A phosphorus substitutional on oxygen (2-fold site) in PbTiO₃ [Cmm2, #35] ((110)-oriented, in-plane biaxial strain of -2.4%, 1 of 24 sites doped) was studied in DFT-PBE, where its lattice constant a equals 5.298 Å, its b-axis lattice constant equals 5.639 Å, its unit-cell edge length c equals 4.637 Å, its mean dopant–neighbour distance over the 2 closest atoms equals 2.374 Å and its ΔV/V (per-atom volumes) equals 2.504 %.
An arsenic substitutional on germanium in Si₂CGe [I-42d, #122] (1/8 substitution) was studied in DFT-PBEsol, where its computed occupied-unoccupied gap equals 0.000 eV.
Within DFT (LDA), an ultrathin sheet of GeSSe (remark: doubtful) is found to have an E_vac − EF of 6.1 eV.
wurtzite CdS [P6₃mc, #186] was studied in Stillinger-Weber (force field), where its atomic volume equals 25 A^3/atom. Measurements on it find a volume of 25.12 Å³/atom (diffraction).